DFT results

At the r2SCAN+rVV10 level, K2Y2NpS6 (space group C2/m) shows a volume of 27.8 Å³/atom. According to r2SCAN meta-GGA, ZrTaMnFe (space group F-43m) has a volume of 14.9 Å³/atom. According to r2SCAN meta-GGA, SrCa2LaRh (space group P4/mmm) has a volume of 37.1 Å³/atom. According to r2SCAN+rVV10, C8H10BaN2O7 (space group C2/c) has a volume of 9.5 Å³/atom. At the r2SCAN+rVV10 level, Cs2PaSe3 (space group Cmcm) shows a volume of 40.9 Å³/atom. According to r2SCAN meta-GGA, Ce4O3N (space group Pm-3m) has a volume of 15.9 Å³/atom. At the r2SCAN meta-GGA level, Hf4Fe7Si6 (space group Im-3m) shows a volume of 13.5 Å³/atom. At the r2SCAN meta-GGA level, TiNiPd2Pt2 (space group Pmc21) shows a volume of 14.3 Å³/atom. According to r2SCAN+rVV10, K3La2ErSe6 (space group C2/m) has a volume of 30.5 Å³/atom. At the r2SCAN meta-GGA level, Nb2FePd9 (space group P4/mmm) shows a volume of 15.0 Å³/atom. At the r2SCAN meta-GGA level, Y3Mg2Ga (space group P-3m1) shows a volume of 25.6 Å³/atom. At the r2SCAN+rVV10 level, NaNp2Cl8 (space group P-1) shows a volume of 27.8 Å³/atom. At the r2SCAN+rVV10 level, C14H10N2O2 (space group P-1) shows a volume of 9.3 Å³/atom. At the r2SCAN meta-GGA level, Ca3AgAu2 (space group Cmmm) shows a volume of 23.9 Å³/atom. At the r2SCAN meta-GGA level, Ta4Nb7 (space group P-1) shows a volume of 18.0 Å³/atom. According to r2SCAN+rVV10, AlPoBr (space group P21/c) has a volume of 33.7 Å³/atom. At the r2SCAN meta-GGA level, SrCa2Pd2 (space group P4/mbm) shows a volume of 26.8 Å³/atom. According to r2SCAN+rVV10, Rb3NaNp3S8 (space group R-3m) has a volume of 28.8 Å³/atom. At the r2SCAN meta-GGA level, CaYAu2 (space group Amm2) shows a volume of 24.2 Å³/atom. At the r2SCAN meta-GGA level, Nb13V3 (space group Amm2) shows a volume of 17.4 Å³/atom. According to r2SCAN meta-GGA, AcScPd2Ga2 (space group P-3m1) has a volume of 21.0 Å³/atom. According to r2SCAN+rVV10, C5H10Cl2CuN4 (space group P-1) has a volume of 10.7 Å³/atom. In the lab, it shows a volume of 11.46 Å³/atom (293 K, diffraction). At the r2SCAN meta-GGA level, copper(II) hexafluorotitanate (space group C2/c) shows a volume of 12.1 Å³/atom. At the r2SCAN meta-GGA level, Ni4Pt (space group Imma) shows a volume of 11.7 Å³/atom.